Computed values

Task: estimate the PET-OMat-S (machine-learned potential) result for intermetallic RhCo [P3m1, trigonal] (remark: not the ground state).
Answer: volume per atom 13 Å3/atom

Task: estimate the rigid-ion Morse (force field) result for GeSi3O8 [C2] (+1% biaxial strain in the (001) plane).
Answer: volume per atom 15 Å3/atom

Q: What does MACE-MPA-0 (machine-learned potential) give for hafnium tantalum carbide (HfTaC2) [R-3m, rhombohedral] ((0001) biaxial strain, ε = -0.5%)?
A: The volume per atom is 12 Å3/atom.

Q: What does MACE-MPA-0 (machine-learned potential) give for copper indium telluride (CuIn2Te4) [I-4, tetragonal] ((100) biaxial strain, ε = -1%)?
A: The volume per atom is 34 Å3/atom.

Q: What does PBEsol+D3(BJ) give for tungsten molybdenum telluride (WMoTe4) [P-6m2, hexagonal]?
A: The volume per atom is 23 Å3/atom.

Task: estimate the PBEsol result for scandium tantalum boride (ScTaB2) [Pmn2_1, orthorhombic] (+1.5% strain applied along the [010] axis).
Answer: volume per atom 12 Å3/atom

Q: What does r2SCAN give for 2H-gallium(III) arsenide?
A: The volume per atom is 23 Å3/atom.
Measurements on GaAs (F-43m) find a volume of 22.59 Å³/atom (diffraction).

Task: estimate the r2SCAN result for tetragonal molybdenum monoboride ((100) biaxial strain, ε = +1%).
Answer: volume per atom 10 Å3/atom
Experiment gives unstrained MoB (I41/amd) a volume of 10.23 Å³/atom (diffraction).

Task: estimate the PET-OMAD-S (machine-learned potential) result for SiC [P3m1].
Answer: volume per atom 11 Å3/atom
As measured, SiC (R3m) has a volume of 10.33 Å³/atom (diffraction).

Task: estimate the PBEsol result for SnSiGe2 [Cm, monoclinic] ((100) biaxial strain, ε = -2%).
Answer: volume per atom 24 Å3/atom

Task: estimate the PBE result for Al3GaIn2P2N4 [P1, triclinic] ((001) biaxial strain, ε = +3.6%).
Answer: volume per atom 16 Å3/atom

Q: What does PET-OMat-S (machine-learned potential) give for H2PbFe2As2O10 [C2/m, monoclinic] ((100) biaxial strain, ε = -1%)?
A: The volume per atom is 12 Å3/atom.
In the lab, unstrained H2PbFe2As2O10 (C2/m) shows a volume of 11.50 Å³/atom (diffraction).

Task: estimate the optB86b-vdW result for In3AlSb2P2 [Cmm2, orthorhombic] (pressure: 3 GPa).
Answer: volume per atom 27 Å3/atom

Q: What does PBEsol give for intermetallic AuSn3 [Pm-3m, cubic]?
A: The volume per atom is 24 Å3/atom.

Task: estimate the PBE result for wurtzite mercuric selenide [P6_3mc, hexagonal].
Answer: volume per atom 31 Å3/atom
Experimentally, HgSe (F-43m) has a volume of 28.07 Å³/atom (diffraction).

Task: estimate the LDA result for hafnium zirconate [P2_1/m, monoclinic].
Answer: volume per atom 11 Å3/atom